First-principles data

- Ni3PtGeSi3 [Pm, no. 6], ε_biax = +1.6% in the (001) plane, all other strains zero: rVV10 calculated energy band gap 0.00 eV
- Nb5C2N3 [Immm, no. 71], under biaxial strain of +2.4% in the (001) plane: DFT (LDA) calculated energy band gap 0.00 eV
- AlLuO3 [R3c, no. 161], ε_biax = +1.6% in the (0001) plane, all other strains zero: HSE06@PBE calculated energy band gap 6.67 eV
- GaAlPBi [Pmm2, no. 25]: r2SCAN+rVV10 (remark: doubtful: so small a gap may close between the k-points) calculated energy band gap 0.09 eV
- SiO2 [Pna2_1, no. 33]: RPBE calculated energy band gap 5.90 eV; vs observed: SiO2 (phase not stated): band gap = 9.0 eV (indirect)
- ordered Sc0.5Ga0.5N [P4/mmm, no. 123], under biaxial strain of +4.5% in the (001) plane: DFT-r2SCAN calculated energy band gap 0.00 eV
- NiMnBa2O6 [P4/mmm, no. 123], uniaxially strained by +1% along [110], zero transverse strain: revPBE calculated energy band gap 0.00 eV
- δ3-MoN, under biaxial strain of -1% in the (0001) plane: DFT (LDA) calculated energy band gap 0.00 eV; vs observed: unstrained MoN (P63mc): band gap = 0 eV (a metal, no gap)
- SnMgN2 [P3m1, no. 156], at p = 16 GPa: DFT-HSE06 calculated energy band gap 1.23 eV; vs observed: SnMgN2 (alloy, Fm-3m) at ambient pressure: band gap = 2.3 eV
- ordered Hf0.5Zr0.5Se2 [P2_1/m, no. 11]: DFT-PBE calculated energy band gap 0.64 eV
- WNbS4 [P-6m2, no. 187], under biaxial strain of -0.5% in the (0001) plane: LAK calculated energy band gap 0.00 eV
- Sn4HfS10 [P-3m1, no. 164]: DFT-HSE06 calculated energy band gap 1.86 eV